Simulation summary

- GeMoS2Se2 [Cm]: rev-vdW-DF2 crystallographic density D$_{x}$ 5.141 g/cm³, average nearest-neighbor distance 2.440 Å, unit cell dimension a 12.12 Å, b-axis lattice constant 3.315 Å, lattice parameter c 6.291 Å, conventional unit-cell parameter β 93.62 degrees
- hcp iridium: DFT (PBE) density of states within about 0.2 eV of the Fermi energy 1.140 states/eV per atom, average electron speed at the Fermi level 5.725 10⁵ m/s
- Ge3Si [P2/m]: DFT (PBE) unit cell dimension a 6.602 Å, b-axis lattice constant 4.000 Å, lattice parameter c 6.923 Å, crystallographic density D$_{x}$ 4.469 g/cm³, average nearest-neighbor distance 2.430 Å, conventional unit-cell parameter β 90.01 degrees
- Ti$_{2}$Pd$_{3}$AlBr$_{2}$ [I$\bar{4}$m2, #119], keeping the Ti$_{2}$Pd$_{3}$AlI$_{2}$ lattice: DFT (LDA) net spin moment 0.0 μB/atom
- K$_{2}$TaBiO$_{6}$ [P4/mmm, #123]: MACE-MPA-0 (machine-learned potential) mean atomic volume 14 Å³ per atom
- HfZrGe$_{2}$O$_{8}$ [Cm, #8], keeping the HfZrTi$_{2}$O$_{8}$ lattice: DFT (r2SCAN) static dielectric constant ε$_{0}$ 14
- ordered CdS0.25Se0.25Te0.5 [P3m1, no. 156], +2% strain along [0001], no Poisson relaxation: optB88-vdW strain energy per atom 2.567 meV atom⁻¹, applied uniaxial stress (σ > 0 for tension) 1.271 GPa
- PbMgSSe [Pmm2, #25]: PET-OMat-S (machine-learned potential) incompressibility 34 GPa
- L11 PtPd [R-3m], -3% biaxial strain in the (0001) plane: DFT (PBEsol) density of states within about 0.2 eV of the Fermi energy 1.669 states/eV per atom, average electron speed at the Fermi level 3.723 10⁵ m/s, strain energy per atom 34.64 meV atom⁻¹, average of the two in-plane principal stresses (tension taken as positive) -13.98 GPa
- Mn$_{3}$Fe$_{3}$Ga$_{2}$ [C2/m, #12], ε$_{biax}$ = +2.4% in the (010) plane, all other strains zero: optB86b-vdW density of states within about 0.2 eV of the Fermi energy 0.977 states/eV per atom, spin polarisation near the Fermi level -2.28 %, maximum atom-resolved spin moment 2.060 μ_B
- V$_{2}$SSe$_{3}$ [P3m1, #156], (0001) biaxial strain, ε = -1%: DFT (LDA) density of states within about 0.2 eV of the Fermi energy 0.833 states/eV per atom, spin polarisation near the Fermi level -8.86 %, maximum atom-resolved spin moment 0.496 μ_B
- InBiO4 [Cmcm]: DFT (LDA) formation energy -1.2 eV/atom
- Ga$_{2}$Al$_{3}$N$_{2}$As$_{3}$ [R3m, #160]: PET-MAD-S 1.6 (machine-learned potential) Voigt–Reuss–Hill shear modulus 47.61 GPa, aggregate Young's modulus Y (VRH) 122.4 GPa, C$_{11}$ 148.2 GPa, C$_{12}$ 63.61 GPa, C$_{13}$ 54.99 GPa, C$_{33}$ 218.6 GPa
- Sn$_{2}$GeSiO$_{8}$ [Cmmm, #65], +1.5% strain applied along the [010] axis: DFT (PBEsol) longest Sn bond length in the first coordination shell 2.114 Å, average lateral strain -0.116 %
- K$_{2}$RbScCl$_{6}$ [Fm$\bar{3}$m, #225]: DFT (PBE) mean atomic volume 34 Å³ per atom
- Ga4AlAs5 [R3m]: optB88-vdW theoretical band-gap energy 0.2 eV [observed: Al0.2Ga0.8As (alloy, F-43m): band gap 1.76 eV (film, low temperature, -400 mV bias, photocurrent onset)]
- TiIn3O6 [R3]: DFT (LDA) density of states within about 0.2 eV of the Fermi energy 0.378 states/eV per atom, maximum atom-resolved spin moment 0.000 μ_B
- Ba2HfVO6 [P4/mmm]: SevenNet-l3i5 (machine-learned potential) Voigt–Reuss–Hill shear modulus 85.76 GPa, aggregate Young's modulus Y (VRH) 216.6 GPa, C$_{11}$ 250.3 GPa, C$_{12}$ 102.6 GPa, C$_{13}$ 91.74 GPa, C$_{33}$ 298.1 GPa
- Ge$_{7}$Sn [R3, #146]: DFT (r2SCAN) density of states within about 0.2 eV of the Fermi energy 0.188 states/eV per atom
- Zn$_{4}$SnSiO$_{8}$ [I$\bar{4}$, #82]: rigid-ion Morse (force field) incompressibility 121 GPa
- CaRuO3 [Pnma], +1.6% uniaxial strain along [100]: DFT (PBEsol) unit cell dimension a 5.624 Å, b-axis lattice constant 7.561 Å, lattice parameter c 5.230 Å, crystallographic density D$_{x}$ 5.648 g/cm³, average nearest-neighbor distance 2.039 Å, shortest bond length from Ca to its first coordination sphere 2.274 Å [observed: CaRuO3 (Pnma): a = 5.528, b = 7.663, c = 5.359 Å (powder, X-ray diffraction, on the paper's own axes)]
- hexagonal Ge$_{2}$Bi$_{2}$Te$_{5}$: HSE06@PBE theoretical direct band gap 1.024 eV
- Bi$_{3}$MnNbO$_{9}$ [P2$_{1}$, #4]: DFT (r2SCAN) maximum atom-resolved spin moment 2.820 μ_B
- Cd$_{2}$HgZn$_{2}$S$_{5}$ [Cm, #8]: Stillinger-Weber (force field) Voigt–Reuss–Hill shear modulus 32.50 GPa, aggregate Young's modulus Y (VRH) 84.93 GPa
- CsCu$_{4}$S$_{3}$ [P4/mmm, #123]: DFT (PBEsol) density of states within about 0.2 eV of the Fermi energy 0.485 states/eV per atom
- Cd$_{3}$Zn$_{3}$S$_{5}$Se [P3m1, #156]: PET-OMat-S (machine-learned potential) lowest optical phonon frequency at Γ (imaginary shown as negative) 29.67 cm⁻¹
- GaNbC2 [P63mc], +3% biaxial strain in the (11-20) plane: DFT (PBE) theoretical direct band gap 0.760 eV
- ScYO$_{3}$ [R3c, #161], ε = -2.25% along [0001], all other strain components zero: PBE0 theoretical band-gap energy 6.8 eV [observed: ScYO3 (amorphous): band gap 6.0 eV (film)]
- 21R-silicon carbide: DFT (r2SCAN) density of states within about 0.4 eV of the Fermi energy 0.167 states/eV per atom
- Sn$_{3}$ZrPtS$_{7}$ [I4mm, #107]: PW91 density of states within about 0.4 eV of the Fermi energy 0.227 states/eV per atom
- Cs$_{2}$RbI$_{3}$ [I4/mmm, #139], +1.5% strain applied along the [001] axis: MACE-MPA-0+D3(BJ) (machine-learned potential) (remark: without LO-TO splitting) highest phonon wavenumber at q = 0 (without LO–TO splitting) 80 cm⁻¹
- Ba$_{2}$TiSnO$_{6}$ [Pmm2, #25], (001) biaxial strain, ε = +2%: CHGNet 0.3.0+D3(BJ) (machine-learned potential) mean atomic volume 14 Å³ per atom